| Compound | Space group | experiment | Method | Remark | Average volume per atom [Å³/atom] |
|---|---|---|---|---|---|
| IrHf2Si2 | P4/mbm | - | PET-MAD-S 1.6 (machine-learned potential) | - | 16.1 |
| ordered Sc2Mg0.25Zn0.75Ga | Pm-3m | - | DFT-PBEsol | - | 18.4 |
| CoMn | Pmma | - | MEAM (force field) | - | 11.4 |
| Al3Mn | Fmmm | - | DFT-r2SCAN | - | 14.0 |
| SnCdRb2Te4 | I-42m | - | DFT-r2SCAN | - | 37.4 |
| KCsSe | P4/nmm | - | SOGGA11 | doubtful: it relaxed to a cell whose proportions differ from the given one's by over 8% | 50.0 |
| ordered W2.5Mo0.5Ni | P-4m2 | - | DFT-r2SCAN | - | 14.5 |
| Rh4FeHfMg2 | P4/mmm | - | SevenNet-l3i5 (machine-learned potential) | - | 15.4 |
| Al2Ru | Fddd | - | DFT-HSE06 | - | 13.6 |
| Al3Co3Nb2TaLi3 | Cc | - | DFT-HSE06 | doubtful: the cell isn't fully relaxed | 13.2 |
| RaPbTeO6 | P312 | - | DFT-HSE06 | - | 17.1 |
| ordered AlP0.5Sb0.5 | I-42d | - | PET-OMat-S (machine-learned potential) | - | 25.0 |
| Hf2ZrIn3 | Cmmm | - | DFT-PBEsol | - | 21.0 |
| beta-Ni4Mo | - | volume 11.66 Å³/atom (diffraction) | DFT-r2SCAN | - | 11.3 |
| gamma-CsPbI3 | Pnma | volume 44.39 Å³/atom (293 K, diffraction) | DFT-r2SCAN | - | 46.6 |
| Al2CoRu | Cmmm | - | AM05 | - | 12.3 |
| CsLi3Ta2Nb2S12 | C2/m | - | DFT-HSE06 | - | 19.7 |
| Ni2IrHfGe2 | P4mm | - | DFT-PBEsol | - | 14.0 |
| RhNiP | P-62m | - | DFT-r2SCAN | - | 11.8 |
| In6Al2Pd2Ce | C2/m | - | DFT-r2SCAN | - | 21.8 |
| ZnCaBa | C2/m | - | DFT-r2SCAN | - | 38.9 |
| Hg2AgYb3Ge3 | Amm2 | - | MACE-MPA-0 (machine-learned potential) | - | 22.5 |
| MoGeSi | P4/mmm | - | PET-OMat-S (machine-learned potential) | - | 14.4 |
| Zn3MgCsAs3 | Pmm2 | - | SevenNet-l3i5 (machine-learned potential) | - | 25.0 |